crystal & symmetry & case & functional & remark & result & expt. \\
\hline
CdHgSSe & R3m & - & DFT (PBE) & - & lattice constant a 4.314 Å; lattice constant c 21.15 Å & - \\
rhombohedral Bi & R-3m & (0001) surface, 7.8 Å film & DFT-LDA & - & work function 4.43 eV & Bi (α-As type, R-3m): work function = 4.3 eV \\
CsAgF3 (cesium silver fluoride) & I4/mcm & (100) surface plane, film thickness 6.3 Å & r2SCAN meta-GGA & - & work function 6.41 eV & - \\
intermetallic Li2Mg & Cmcm & Sn_Mg, substituted fraction x = 1/12 & DFT (PBE) & - & substitution energy -1.41 eV & - \\
VWN2 (vanadium tungsten nitride) & Imm2 & - & MACE-MPA-0 (machine-learned potential) & - & bulk modulus 335 GPa & - \\
Hg3Zn2SeTe4 & R3m & (11-20) surface, 6.6 Å film & DFT (PBEsol) & - & surface energy 0.19 J/m² & - \\
HfW5N6 & P-31m & neutral W vacancy (site 3 of 3), 36-atom cell & DFT (PBE) & - & mean outward shift of the defect site's first shell of neighbours 0.033 Å; largest shift of a host atom 0.140 Å & - \\
WN & P63mc & (10-10) surface, 5.1 Å film & DFT (PBEsol) & - & work function 5.21 eV & WN (phase not stated): work function = 5 eV (capacitor top electrode material) \\
CoNiGeSi & Pmn21 & - & DFT (PBEsol) & - & formation energy -0.47 eV per atom & - \\
SnGe2Te3 & Cm & (010) surface plane, film thickness 6.4 Å & DFT (PBEsol) & - & ionization potential 4.65 eV & - \\
WC-type NbN & P-6m2 & (11-20) surface, 8.8 Å film & DFT (PBE) & doubtful: it includes the strain energy of another functional's geometry & surface energy 2.89 J/m² & - \\
intermetallic NiTi & P21/m & (010) surface plane, film thickness 8.0 Å & r²SCAN+rVV10 & - & theoretical band gap 0.00 eV & bulk NiTi (martensite, P21/m): band gap = 0 eV (metallic, no gap) \\
intermetallic TiTaAl6 & Cmmm & - & rev-vdW-DF2 & - & density of states within about 0.4 eV of the Fermi level 0.318 states/eV per atom & - \\
SrAl4O7 & C2/c & neutral Al vacancy (site 2 of 2), 24-atom cell & HSE06@PBE & - & theoretical widest gap near the Fermi level 3.192 eV; theoretical gap between filled and empty levels 1.002 eV; net spin moment of the cell 3 μB; largest spin moment on one atom 0.444 μB & SrAl4O7 (C2/c): optical gap = 5.11 eV (powder, doped with 15% Dy3+, combustion synthesis, UV absorption) \\
Cd2MnS3 & P3m1 & Cl substituting for S (next to 3 Cd and 1 Mn), 1 in 12 & DFT (PBE) & not the ground state; doubtful: the moment doesn't fit the electron count, so bands are partly filled on this k-mesh & net spin moment of the cell 19.13 μB; largest spin moment on one atom 4.109 μB & - \\
ordered Ge2.5Si0.5N4 & Pm & Al_Ge (site 2 of 5), substituted fraction x = 1/10 & DFT (PBEsol) & - & lattice constant a 8.009 Å; lattice constant b 3.046 Å; lattice constant c 7.989 Å; mean distance from the doped site to its 4 nearest neighbours 1.841 Å; change in volume per atom 0.344 % & - \\
vanadium diselenide & P-3m1 & atomically thin sheet, 2-layer stack & r²SCAN+D3(BJ) & - & cleavage energy 0.48 J/m² & - \\
Pt2SSe2Te & Pm & As_Se (site 1 of 2), substituted fraction x = 1/8 & r2SCAN meta-GGA & doubtful: it includes the strain energy of another functional's geometry & substitution energy 0.22 eV & - \\
GaB2As3 & Imm2 & (100) surface plane, film thickness 5.4 Å & DFT (PBE) & - & electron affinity 5.25 eV & - \\
Zn3O2S & Imm2 & (100) surface plane, film thickness 5.2 Å & HSE06@PBE & - & theoretical smallest direct gap 3.403 eV & - \\
α-germanium monoselenide & Pnma & atomically thin sheet, 1-layer slab & DFT (PBE) & - & electron affinity 3.35 eV & GeSe (Pnma): electron affinity = 4.27 eV (ionisation energy less the band gap) \\
CdMg3SeTe3 & Pmm2 & In_Mg (next to 1 Se and 3 Te), substituted fraction x = 1/12 & DFT (PBEsol) & doubtful: the moment doesn't fit the electron count, so bands are partly filled on this k-mesh & net spin moment of the cell 0.501 μB; largest spin moment on one atom 0.111 μB & - \\
LaCu2Ge2 (lanthanum copper germanide) & I4/mmm & (100) surface plane, film thickness 8.4 Å & DFT (PBE) & - & density of states within about 0.2 eV of the Fermi level 0.504 states/eV per atom & - \\
intermetallic TiWAl6 & P4/mmm & V_Ti[0], 32 atoms per supercell & revTPSS & - & density of states within about 0.4 eV of the Fermi level 0.399 states/eV per atom & - \\
LiHg3 & P63/mmc & (0001) surface, 7.1 Å film & rev-vdW-DF2 & - & work function 4.26 eV & - \\
Sc3YGaN5 (scandium yttrium gallium nitride) & Cmcm & - & DFT (PBEsol) & - & formation energy -1.57 eV per atom & - \\
intermetallic TiMo & Cmmm & (010) surface plane, film thickness 11.6 Å & WC & - & density of states within about 0.2 eV of the Fermi level 1.237 states/eV per atom & - \\
TlAlPAs & P3m1 & (11-20) surface plane, film thickness 8.2 Å & HSE06 hybrid DFT & - & theoretical band gap 1.56 eV & - \\
SnSiC2 & P3m1 & neutral C interstitial, 36-atom cell & AM05 & - & theoretical gap between filled and empty levels 0.029 eV & - \\
ordered WSe1.5Te0.5 & Pmn21 & - & PET-OMat-S+D3(BJ) (machine-learned potential) & - & bulk modulus 53 GPa & - \\
alpha-tin(II) sulfide & Pnma & (110) surface plane, film thickness 3.8 Å & DFT-LDA & - & ionization potential 5.48 eV & SnS (Pnma): ionisation energy = 4.71 eV (single crystal, 300 K, XPS) \\
intermetallic MoPb2 & P6222 & (0001) surface plane, film thickness 15.1 Å & r2SCAN meta-GGA & - & surface energy 0.61 J/m² & - \\